We ran PBEsol on tantalum(V) oxide (Ta2O5) (Pmmn, #59) (remark: without LO-TO splitting) and found that its top optical phonon is 996 cm-1.
We ran DD-RSH-CAM on CdPb2S3 (Immm, #71) and found that its calculated band gap is 1.2 eV.
We ran r²SCAN+D3(BJ)-ATM on Ruddlesden-Popper strontium orthotitanate (I4/mmm, #139) (remark: without LO-TO splitting) and found that its top optical phonon is 569 cm-1. In the lab, it shows a highest zone-centre phonon of 578 cm⁻¹ (powder, Raman).
We ran r2SCAN on Cd3Mg2Se3Te2 (R3m, #160) (-3.6% uniaxial strain along [0001]) (remark: without LO-TO splitting) and found that its top optical phonon is 319 cm-1.
We ran HSE06 on SnLiCsBr4Cl2 (C2, #5) and found that its volume is 37 Å³/atom.
We ran bond-order (force field) on zinc-blende CdSe (F-43m) and found that its volume is 28 Å³/atom. Experiment gives CdSe (P63mc) a volume of 28.05 Å³/atom (diffraction).
When Ge4Si3C (Pm, #6) is calculated with r2SCAN, the volume is 19 Å³/atom.
When GaIn2Ag3Te6 (C2, #5) is calculated with PBEsol, the shear modulus (Hill average) is 14.37 GPa, the Young's modulus (Hill average) is 39.04 GPa, the highest zone-centre vibration of the computed cell is 200.1 cm⁻¹, the energy of mixing from AgGaTe2 and AgInTe2 in the P-4m2 structure is -0.685 meV/atom, the Poisson's ratio (Hill average) is 0.358 and the longitudinal speed of sound in a polycrystal is 3.288 km/s.
We ran r²SCAN+rVV10 on AuCo3Ca2 (R-3m, #166) (-2% biaxial strain in the (10-10) plane) and found that its density of states within about 0.2 eV of the Fermi level is 0.618 states/eV per atom, its spin polarisation near the Fermi level is -59.99 % and its largest spin moment on one atom is 1.672 μB.
When Ti3MoCN (Amm2, #38) is calculated with SOGGA, the density of states within about 0.2 eV of the Fermi level is 0.552 states/eV per atom.
We ran r²SCAN+D3(BJ) on alpha-Bi2SeO5 (Aem2, #39) (remark: without LO-TO splitting) and found that its top optical phonon is 819 cm-1.
We ran PBEsol+DMFT on W3RuCN3 (Amm2, #38) and found that its largest lasting moment of a d shell in the paramagnet is 0.171 μB, its largest instantaneous moment of a d shell is 1.559 μB and its mass enhancement of the quasiparticles is 1.091.